Calculated properties

With DFT (r2SCAN), we obtain for K4ZnO2S (Cmmm) an atomic volume of 23.5 Å^3/atom.
Calculations on HgGeTeO6 (P312) with DFT (r2SCAN) yield an atomic volume of 12.4 Å^3/atom.
With r2SCAN+D4, we obtain for SbSCl (C2/m) an atomic volume of 25.8 Å^3/atom.
Calculations on LuSbO3 (R-3) with r2SCAN+rVV10 yield an atomic volume of 17.2 Å^3/atom.
Calculations on Ca3SbH(BH4)2 (P21) with DFT (r2SCAN) yield an atomic volume of 13.3 Å^3/atom.
With DFT (r2SCAN), we obtain for Lu2ReO4F5 (C2/c) an atomic volume of 16.3 Å^3/atom.
With DFT (r2SCAN), we obtain for CaAu2Ge2 (P4/nmm) an atomic volume of 20.6 Å^3/atom. In the lab, CaAu2Ge2 (I4/mmm) shows a volume of 20.08 Å³/atom (diffraction).
With DFT (r2SCAN), we obtain for NiAsP (Cc) an atomic volume of 16.2 Å^3/atom.
Calculations on Ra2Nb2O7 (Cmc21) with DFT (r2SCAN) yield an atomic volume of 16.0 Å^3/atom.
With DFT (r2SCAN), we obtain for YMg2 (Fd-3m) an atomic volume of 26.0 Å^3/atom. Experiment gives YMg2 (P63/mmc) a volume of 25.65 Å³/atom (diffraction).
With r2SCAN+rVV10, we obtain for Pd5TlSe (P4/mmm) an atomic volume of 16.8 Å^3/atom.
Calculations on TaVO5 (Pnma) with DFT (r2SCAN) yield an atomic volume of 16.4 Å^3/atom. Experiment gives TaVO5 (Pnma) a volume of 16.19 Å³/atom (diffraction).
Calculations on SbPSe3 (P21/m) with DFT (r2SCAN) yield an atomic volume of 27.0 Å^3/atom.
With r2SCAN+rVV10, we obtain for YbAuSb (P63mc) an atomic volume of 23.6 Å^3/atom. In experiments on YbAuSb (P63mc), the volume is 23.99 Å³/atom (diffraction).
With r2SCAN+rVV10, we obtain for Cu2FeGaS4 (I-4) an atomic volume of 18.2 Å^3/atom.
With r2SCAN+rVV10, we obtain for Lu2PBr2 (P-3m1) an atomic volume of 25.1 Å^3/atom.
Calculations on PbPtF8 (P1) with DFT (r2SCAN) yield an atomic volume of 13.2 Å^3/atom.
Calculations on Li2WO4 (R-3) with DFT (r2SCAN) yield an atomic volume of 13.5 Å^3/atom. In the lab, it shows a volume of 13.61 Å³/atom (diffraction).
With DFT (r2SCAN), we obtain for Na2CuSbS4 (I-42m) an atomic volume of 21.1 Å^3/atom.
With DFT (r2SCAN), we obtain for hexagonal Na3Sb an atomic volume of 29.1 Å^3/atom. In the lab, it shows a volume of 29.48 Å³/atom (diffraction).
With r2SCAN+rVV10, we obtain for rock-salt SrO an atomic volume of 17.0 Å^3/atom. Experimentally, SrO (Fm-3m) has a volume of 17.18 Å³/atom (diffraction).
Calculations on InTe (F-43m) with r2SCAN+rVV10 yield an atomic volume of 41.7 Å^3/atom. Experimentally, InTe (Fm-3m) has a volume of 29.22 Å³/atom (diffraction).
With DFT (r2SCAN), we obtain for LuSF (P63/mmc) an atomic volume of 18.6 Å^3/atom. As measured, LuSF (R-3m) has a volume of 18.72 Å³/atom (diffraction).
With DFT (r2SCAN), we obtain for Ba2Mn2SbAsF2 (Pmma) an atomic volume of 23.4 Å^3/atom.
Calculations on Tl2HfF6 (F-43m) with DFT (r2SCAN) yield an atomic volume of 22.8 Å^3/atom.
With DFT (r2SCAN), we obtain for ThSi4O10 (P4/ncc) an atomic volume of 15.3 Å^3/atom.
Calculations on LaOs3Si2 (P6/mmm) with DFT (r2SCAN) yield an atomic volume of 16.9 Å^3/atom.
With DFT (r2SCAN), we obtain for KSnAsS (P3m1) an atomic volume of 30.4 Å^3/atom.
Calculations on Rh3Be (P4/mmm) with DFT (r2SCAN) yield an atomic volume of 12.2 Å^3/atom.
Calculations on HfVInC (P-6m2) with DFT (r2SCAN) yield an atomic volume of 15.5 Å^3/atom.
With DFT (r2SCAN), we obtain for YGaAl (P-6m2) an atomic volume of 21.4 Å^3/atom.
Calculations on V4SiSb2 (I4/mcm) with r2SCAN+rVV10 yield an atomic volume of 16.7 Å^3/atom.